First-principles data

V₅MnFe₄ (space group P4/mmm) was studied in r2SCAN (remark: doubtful), where its volume equals 13 Å³/atom.
Within r2SCAN, La₂OsFeSi₄ (space group Amm2) is found to have a volume of 19 Å³/atom.
Within AM05, LaVS₄ (space group I4₁/a) is found to have a volume of 23 Å³/atom.
Within PBEsol, ordered YAs₀.₅Sb₀.₅ (space group P4/mmm) is found to have a volume of 26 Å³/atom.
SnMn₂F₆ (space group P3̄1m) was studied in MACE-MPA-0 (machine-learned potential), where its volume equals 16 Å³/atom.
Sc₃Ru₂Zn₄ (space group C2/m) was studied in PBEsol, where its volume equals 16 Å³/atom.
Within PBEsol, CaMgHg₂Zn₃S₇ (space group Cm) (under an applied pressure of 1.5 GPa) is found to have a volume of 22 Å³/atom.
Experimentally, unstrained NbNi3 (I4/mmm) has a volume of 12.14 Å³/atom (diffraction). D022 NbNi₃ (+0.75% biaxial strain parallel to (001)) was studied in PET-MAD-S 1.6 (machine-learned potential), where its volume equals 12 Å³/atom.
Hf3Ti2C2N3 (space group R3m) was studied in PBEsol, where its volume equals 11 Å³/atom.
Experimentally, Sb2S3 (Pnma) has a volume of 24.30 Å³/atom (diffraction). Within rev-vdW-DF2, stibnite Sb₂S₃ is found to have a volume of 24 Å³/atom.
Within PET-MAD-S 1.6 (machine-learned potential), Hf₂PdAs₄ (space group P4̄m2) is found to have a volume of 19 Å³/atom.
Within r2SCAN, Cd₃Zn₃SeTe₅ (space group P3m1) is found to have a volume of 31 Å³/atom.